{"formula": "tetragonal lutetium nickel borocarbide", "sg": "I4/mmm, no. 139", "xc": "rev-vdW-DF2", "bulk modulus [GPa]": 196}
{"formula": "tellurantimony (diantimony tritelluride)", "xc": "vdW-DF2", "bulk modulus [GPa]": 21, "measured": "bulk modulus 36.1 GPa (alpha, rhombohedral, powder, equation of state from earlier experiments)"}